First-principles data

When GaCd2AgS4 (Pmn21) is measured, a = 8.139, b = 6.939, c = 6.601 Å (293 K, diffraction, on the paper's own axes) and the density is 4.7557 g/cm³ (orthorhombic, X-ray density).
Task: estimate the r2SCAN result for wurtz-stannite GaCd$_2$AgS$_4$.
Answer: cell parameter a 8.177 Å, unit-cell parameter b 6.926 Å, lattice parameter c 6.631 Å, calculated density 4.693 g/cc and mean distance to the closest neighbouring atom 2.379 Å

Q: What does r2SCAN give for orthorhombic Pd$_3$Cu$_5$ intermetallic (Cmmm) (uniaxial strain ε = +2.4% along [001])?
A: The cell parameter a is 6.730 Å, the unit-cell parameter b is 7.788 Å, the lattice parameter c is 3.932 Å, the calculated density is 10.27 g/cc, the mean distance to the closest neighbouring atom is 2.552 Å and the minimum first-shell distance around Pd is 2.531 Å.

In the lab, Cu3SbS4 (I-42m) shows a = 5.38 Å (298 K) and a density of 4.687 g/cm³ (famatinite, 298 K, mineral, pycnometric).
Q: What does r2SCAN give for famatinite Cu3SbS4 (I-42m)?
A: The cell parameter a is 5.371 Å, the lattice parameter c is 10.74 Å, the calculated density is 4.722 g/cc, the mean distance to the closest neighbouring atom is 2.307 Å and the average distance from Cu to its 4 nearest neighbors is 2.290 Å.

Q: What does r2SCAN give for tetragonal palladium copper gallium phosphide Pd$_4$CuGaP (P4/mmm)?
A: The cell parameter a is 3.923 Å, the lattice parameter c is 6.535 Å, the calculated density is 9.739 g/cc and the mean distance to the closest neighbouring atom is 2.505 Å.

Q: What does r2SCAN give for rhombohedral potassium iridium sulfide KIrS$_2$ (R3m)?
A: The cell parameter a is 3.692 Å, the lattice parameter c is 20.50 Å, the calculated density is 6.081 g/cc and the mean distance to the closest neighbouring atom is 2.580 Å.

Q: What does r2SCAN give for InB3N4 (P-4m2)?
A: The cell parameter a is 2.726 Å, the lattice parameter c is 8.364 Å, the calculated density is 5.429 g/cc and the mean distance to the closest neighbouring atom is 1.665 Å.

Task: estimate the PBEsol result for rhombohedral ordered Sc$_{0.5}$In$_{0.5}$N (R$\bar{3}$m) (pressurized to 4 GPa).
Answer: cell parameter a 3.226 Å, lattice parameter c 15.43 Å, calculated density 6.727 g/cc, mean distance to the closest neighbouring atom 2.245 Å, minimum first-shell distance around N 2.227 Å and d$_{max}$ from N to its first coordination shell 2.301 Å

Task: estimate the HSE06 result for monoclinic gold aluminum sulfide AuAlS$_2$ (P2/c) (uniaxial strain ε = +0.75% along [001]).
Answer: cell parameter a 6.955 Å, unit-cell parameter b 3.542 Å, lattice parameter c 6.197 Å, calculated density 6.325 g/cc, mean distance to the closest neighbouring atom 2.345 Å and minimum first-shell distance around S 2.335 Å

As measured, Al4C3 (R-3m) has a = 3.338, c = 25.002 Å (powder X-ray diffraction) and a density of 2.99 g/cm³ (theoretical density).
Q: What does r2SCAN give for rhombohedral aluminum carbide?
A: The cell parameter a is 3.334 Å, the lattice parameter c is 24.92 Å, the calculated density is 2.988 g/cc, the mean distance to the closest neighbouring atom is 1.961 Å, the minimum first-shell distance around Al is 1.914 Å and the d$_{max}$ from Al to its first coordination shell is 2.166 Å.

Task: estimate the r2SCAN result for trigonal TiSiC$_2$ (P3m1) (pressurized to 9 GPa).
Answer: cell parameter a 3.203 Å, lattice parameter c 5.016 Å, calculated density 3.724 g/cc, mean distance to the closest neighbouring atom 1.890 Å, minimum first-shell distance around C 1.852 Å and d$_{max}$ from C to its first coordination shell 2.084 Å

Q: What does r2SCAN give for cubic CuGeSb (P2$_1$3)?
A: The cell parameter a is 6.168 Å, the calculated density is 7.301 g/cc and the mean distance to the closest neighbouring atom is 2.534 Å.

Q: What does HSE06 give for cubic MgTiIrGa intermetallic (F$\bar{4}$3m) (uniaxial strain ε = -1% along [111])?
A: The cell parameter a is 6.178 Å, the calculated density is 9.413 g/cc, the mean distance to the closest neighbouring atom is 2.649 Å, the minimum first-shell distance around Ti is 2.643 Å, the d$_{max}$ from Ti to its first coordination shell is 2.686 Å and the average lateral strain is 0.208 %.

In the lab, K2ZnO2 (Ibam) shows a density of 3.36 g/cm³ (single crystal, directly measured, not X-ray).
Task: estimate the r2SCAN result for orthorhombic potassium zinc oxide K$_2$ZnO$_2$ (Ibam).
Answer: cell parameter a 5.952 Å, unit-cell parameter b 10.44 Å, lattice parameter c 5.373 Å, calculated density 3.494 g/cc and mean distance to the closest neighbouring atom 2.261 Å

In the lab, SiO2 (Cc) shows a = 18.54, b = 4.99, c = 23.83 Å (X-ray diffraction, on the paper's own axes) and a density of 2.27 g/cm³ (low tridymite (monoclinic), 293 K).
Task: estimate the r2SCAN result for SiO2 (Cc).
Answer: cell parameter a 5.053 Å, unit-cell parameter b 8.626 Å, lattice parameter c 8.292 Å, calculated density 2.209 g/cc, mean distance to the closest neighbouring atom 1.608 Å and β angle of the conventional unit cell 91.88 degrees

Q: What does r2SCAN give for monoclinic strontium magnesium tin nitride SrMg$_3$SnN$_4$ (Cm)?
A: The cell parameter a is 12.08 Å, the unit-cell parameter b is 3.453 Å, the lattice parameter c is 8.530 Å, the calculated density is 4.379 g/cc, the mean distance to the closest neighbouring atom is 2.122 Å and the β angle of the conventional unit cell is 134.4 degrees.

In experiments on Pd2B (Pnnm), a = 4.692, b = 5.127, c = 3.11 Å (diffraction, on the paper's own axes) and the density is 9.93 g/cm³ (orthorhombic, theoretical density).
Task: estimate the r2SCAN result for orthorhombic palladium boride Pd$_2$B (Pnnm).
Answer: cell parameter a 4.711 Å, unit-cell parameter b 5.136 Å, lattice parameter c 3.146 Å, calculated density 9.758 g/cc and mean distance to the closest neighbouring atom 2.110 Å